Computed values

[r²SCAN+rVV10] antiperovskite Lu3InN: V/N = 19.9 Å³ per atom; vs experiment: volume = 20.39 Å³/atom (diffraction)
[r²SCAN+rVV10] LiBH4 (P42/nmc): V/N = 7.5 Å³ per atom